compound; space group; system; theory; result; measured
NbTaGa; P63/mmc, no. 194; -; SevenNet-0 (machine-learned potential); "polycrystalline shear modulus in the Voigt-Reuss-Hill approximation 22.85 GPa; polycrystalline Young's modulus (Hill) 65.56 GPa; elastic stiffness coefficient c11 204.7 GPa; elastic stiffness coefficient c12 175.2 GPa; elastic stiffness coefficient c13 119.0 GPa; elastic stiffness coefficient c33 265.8 GPa"; -
Y5B; R-3m; -; MACE-MPA-0 (machine-learned potential); "polycrystalline shear modulus in the Voigt-Reuss-Hill approximation 19.75 GPa; polycrystalline Young's modulus (Hill) 50.90 GPa; elastic stiffness coefficient c11 70.81 GPa; elastic stiffness coefficient c12 29.19 GPa; elastic stiffness coefficient c13 24.25 GPa; elastic stiffness coefficient c33 64.78 GPa"; -
V2Ni3Pd3; Pmmn, no. 59; superlattice, 2/2 stacking; PET-OMat-S (machine-learned potential); "polycrystalline shear modulus in the Voigt-Reuss-Hill approximation 80.23 GPa; polycrystalline Young's modulus (Hill) 210.8 GPa; Poisson's ratio νH in the Hill approximation 0.314; polycrystalline P-wave velocity 5.562 km/s; isotropic aggregate VS 2.898 km/s; θD^el 410.8 K"; -
U2CuAuSn2; P-6m2; 1 + 1 superlattice; MACE-MPA-0 (machine-learned potential); "polycrystalline shear modulus in the Voigt-Reuss-Hill approximation 30.30 GPa; polycrystalline Young's modulus (Hill) 82.19 GPa; highest zone-center phonon frequency of the computed cell 130.0 cm⁻¹; Poisson's ratio νH in the Hill approximation 0.356; polycrystalline P-wave velocity 3.274 km/s; isotropic aggregate VS 1.547 km/s"; -
tiemannite (HgSe); -; -; PBEsol; "polycrystalline shear modulus in the Voigt-Reuss-Hill approximation 14.46 GPa; polycrystalline Young's modulus (Hill) 39.67 GPa; elastic stiffness coefficient c11 61.53 GPa; elastic stiffness coefficient c12 46.46 GPa; elastic stiffness coefficient c44 22.33 GPa; Poisson's ratio νH in the Hill approximation 0.372"; shear modulus = 14.8 GPa (isotropic average of measured elastic constants), C11 = 61 GPa (300 K), C12 = 43.07 GPa (300 K, 10 MHz ultrasonic pulse-echo), C44 = 22 GPa (cubic), Poisson's ratio = 0.361 (isotropic average of measured elastic constants)
AgCuAl2Se2Te2; C2; -; PET-OMat-S+D3(BJ) (machine-learned potential); "polycrystalline shear modulus in the Voigt-Reuss-Hill approximation 19.13 GPa; polycrystalline Young's modulus (Hill) 51.64 GPa; highest zone-center phonon frequency of the computed cell 343.1 cm⁻¹; Poisson's ratio νH in the Hill approximation 0.350; polycrystalline P-wave velocity 3.991 km/s; isotropic aggregate VS 1.917 km/s"; -
Zn2Hg4TeSSe4; Cm, no. 8; superlattice, 1/1 stacking; Stillinger-Weber (force field); "polycrystalline shear modulus in the Voigt-Reuss-Hill approximation 22.57 GPa; polycrystalline Young's modulus (Hill) 60.04 GPa; highest zone-center phonon frequency of the computed cell 410.2 cm⁻¹; Poisson's ratio νH in the Hill approximation 0.330; polycrystalline P-wave velocity 3.487 km/s; isotropic aggregate VS 1.756 km/s"; -
NaAlTe2; P-3m1; -; MACE-MPA-0 (machine-learned potential); "polycrystalline shear modulus in the Voigt-Reuss-Hill approximation 17.84 GPa; polycrystalline Young's modulus (Hill) 45.16 GPa; elastic stiffness coefficient c11 68.84 GPa; elastic stiffness coefficient c12 27.40 GPa; elastic stiffness coefficient c13 13.73 GPa; elastic stiffness coefficient c33 49.36 GPa"; -